MgAl4 in P-1, (010) surface, slab thickness = 14.1 Å by GGA-PBEsol → surface formation energy 0.99 J m⁻²
In4Te2SeS, isolated sheet by GGA-PBE → theoretical bandgap energy 1.26 eV
Hf2ZrC3 in P-3m1, (10-10) surface, slab thickness = 11.3 Å by GGA-PBEsol → work function φ 3.87 eV
TiTaSi2 in P-6m2, (010) surface, 7.3 Å film by GGA-PBEsol → DOS near EF (about ±0.2 eV) 0.813 states/eV per atom
SnBiSbTe4 in C2/m, isolated sheet, number of layers: 2 by r²SCAN → harmonic average of the effective mass of holes over crystal directions 0.287 m_e
Rb4MoS4 in P-43m, neutral S-on-Mo antisite, 36-atom cell by HSE → theoretical energy gap between occupied and unoccupied states 0.967 eV, total magnetic moment per cell 4 μ_B, highest spin magnetic moment among all atomic sites 0.852 μ_B
AgTaS3 in Cmcm by GGA-PBE → lattice constant a 3.393 Å, b-axis length 14.31 Å, lattice constant c 7.777 Å [measured: a = 3.376, b = 14.061, c = 7.749 Å (diffraction, on the paper's own axes)]
AgInPCl in Cm, Mg_In defect, 11.1% Mg-doped, at a (10-10) biaxial strain of +4.5% (ordered structure's axes) by HSE → theoretical max. energy gap near EF 0.997 eV, theoretical energy gap between occupied and unoccupied states 0.000 eV, highest spin magnetic moment among all atomic sites 0.114 μ_B
KNa4Cl5 in C2/m by r²SCAN → lattice constant a 6.992 Å, b-axis length 4.037 Å, lattice constant c 16.82 Å
M-type lutetium orthotantalate in C2/c, (010) surface, slab thickness = 16.3 Å by GGA-PBE → theoretical direct gap Eg,dir 3.716 eV
ordered Mg0.5Zn0.5O in R3m by PBE0@PBE → theoretical direct gap Eg,dir 4.072 eV [measured: Mg0.5Zn0.5O (alloy, P63mc): band gap 4.5 eV (film)]
Sn3Se5S in R3 by PET-OMAD-S+D3(BJ) (machine-learned potential) → Hill-averaged shear modulus GH 21.04 GPa, isotropic Young's modulus in the Voigt–Reuss–Hill (VRH) scheme 54.89 GPa, elastic modulus C11 111.9 GPa, elastic modulus C12 40.57 GPa, elastic modulus C13 34.46 GPa, elastic modulus C33 40.78 GPa
CuGaAl4O8 in F-43m, Ge_Al defect, site fraction 1/8 by LDA → lattice constant a 8.088 Å, mean distance between the dopant and its 6 nearest neighbours 2.014 Å, change in average atomic volume 2.887 %
Sn5Si7 in P1, v_Si^{0} defect (site 1 of 7), 24-atom host supercell, Sn-rich regime by revPBE (remark: doubtful: it includes the strain energy of another functional's geometry) → defect formation energy 0.14 eV
B31 nickel monosilicide by PET-OMat-S (machine-learned potential) → V/N 12.1 Å³ per atom [measured: volume 12.15 Å³/atom (diffraction)]
In2Ga2AlP5 in Imm2, (010) surface, slab thickness = 7.9 Å by HSE → VBM depth below vacuum 5.72 eV